Formula  Space group  Case  Method  Computed E_gap [eV]  experiment
Hf3TiO8  Cmmm  on the lattice of Hf3ZrO8  HSE  3.08  -
strontium calcium hafnium oxide SrCaHf2O6  P4/mmm, no. 123  -  PBE+rVV10L  3.74  -
strontium hafnium tin oxide Sr2HfSnO6  I4/m, no. 87  +3% isotropic strain within the (001) plane  HSE06@PBE  5.50  -
gadolinium europium oxide Gd2EuO3  Imm2, no. 44  under uniaxial strain of +4.5% in the [100] direction  HSE03  0.00  -
silver tantalum oxide AgTaO3  R-3c, no. 167  -  PBE0@PBE  4.45  -
Y3NiAlS7  P63  spins alternating (0001) planes  GGA-PBEsol  0.67  -
tetragonal BaTiO3  P4mm  +1% biaxial strain in the (110) plane  GW (G₀W₀@PBE)  3.31  unstrained BaTiO3 (P4mm): band gap = 3.2 eV
InGa2AlP4  P-4m2  +4.5% uniaxial strain along [001], other dimensions held  GW (G₀W₀@PBEsol)  1.82  -